Computed values

TiVI6 [P-31m]
functional: v2-sregTM
remark: not the ground state
DOS near EF (about ±0.2 eV): 0.338 states/eV per atom
spin polarisation in the vicinity of the Fermi level: 63.91 %
highest spin moment of any atom: 2.239 μB

Pb2AlTaO6 [Fm-3m], at 3 GPa
functional: HSE06
lowest ω_opt(Γ) (< 0 if imaginary): 32.80 cm-1

nickel monosilicide [Pmmn]
functional: r2SCAN
atomic volume: 11 Å³ per atom
lab value: NiSi (Pnma): volume 12.10 Å³/atom (diffraction)

cubic Laves phase NbCr₂, +2.4% uniaxial strain along [110], other dimensions held
functional: r2SCAN
average nearest-neighbor distance: 2.590 Å
shortest Cr–X distance (X in the first shell): 2.444 Å
longest center-to-vertex distance in the Cr coordination polyhedron: 2.503 Å

Mg₄AlSn [P4/mmm]
functional: PET-MAD-S 1.6 (machine-learned potential)
remark: without LO-TO splitting
highest Γ-point phonon frequency: 269 cm-1

AgAlSe2 [P-4m2]
functional: HSE06
calculated lowest direct band-gap energy E_dir: 1.839 eV
lab value: AgAlSe2 (I-42d): band gap 2.55 eV

ZnInNO [Pmc2₁]
functional: vdW-DF-cx
atomic volume: 14 Å³ per atom

Zn₃In₂O₆ [R3m], +1.5% biaxial strain in the (0001) plane
functional: r2SCAN
atomic volume: 13 Å³ per atom

ZrScRh10 [C2/m]
functional: HSE06
E_f: -0.5 eV per atom

K2Na2SeTe [P4mm]
functional: LAK
calculated lowest direct band-gap energy E_dir: 2.589 eV

Bi₄As₂Se₃O [Cm]
functional: r2SCAN
density: 7.466 g/cm^3
average nearest-neighbor distance: 2.517 Å
cell parameter a: 11.18 Å
lattice parameter b: 4.071 Å
cell parameter along the c axis: 13.30 Å
conventional unit-cell parameter β: 114.5 °

TiGeO₄ [F4̄3m]
functional: r2SCAN
direction-averaged optical dielectric constant: 2.517
directionally averaged long-wavelength refractive index: 1.586
ne − no: 0.000

LaSeCl [Pnma]
functional: SevenNet-l3i5 (machine-learned potential)
E_f: -2.2 eV per atom

CoNi₃Mn₂ [P2/m], on the lattice of CoNi3Al2
functional: optB88-vdW
magnetization M: 1.7 Bohr magnetons per atom

Ca₂PtO₄ [Imma]
functional: PBEsol
hole eff. mass (directional harmonic avg.): 1.604 m0
VRH shear modulus G: 27.07 GPa
modulus of elasticity (Hill average): 75.34 GPa
polycrystalline Poisson's ratio ν (Hill average): 0.392
longitudinal sound speed in the polycrystalline material: 5.119 km/s

Ca₅B₃O₉F [Cm], +0.75% uniaxial strain along [010]
functional: MACE-MPA-0 (machine-learned potential)
strain energy per atom: 0.258 meV/atom
σ (uniaxial, tension positive): 0.841 GPa

Na₂Al₂Po₃Te [Fmm2]
functional: r2SCAN
remark: doubtful
hole eff. mass (directional harmonic avg.): 0.444 m0

TiVS2Te2 [P-6m2]
functional: vdW-DF-C09
remark: doubtful: it includes the strain energy of another functional's geometry
E_f: -0.8 eV per atom

ordered Ga₀.₈Al₀.₂N [Imm2]
functional: r2SCAN+D3(BJ)
E_f: -0.9 eV per atom

CsIrTe₂ [P6₃/mmc]
functional: SOGGA11
atomic volume: 32 Å³ per atom

Ta₃Ir [Pm3̄n], on the lattice of Mo3Ir
functional: BEEF-vdW
lowest ω_opt(Γ) (< 0 if imaginary): 108.3 cm-1

Sr₂RhGa [R3m]
functional: PBEsol
E_f: -0.5 eV per atom

La₂PdIrIn₄ [Amm2]
functional: HSE06
longitudinal sound speed in the polycrystalline material: 3.678 km/s
vt (polycrystal): 1.829 km/s
Debye temperature from elastic constants: 213.3 K

Ca₃Cu₂Zn₂P₄ [P3̄m1], -4.5% uniaxial strain along [0001]
functional: WC
remark: doubtful: the gap is so narrow that the bands may be crossed or inverted
calculated lowest direct band-gap energy E_dir: 0.069 eV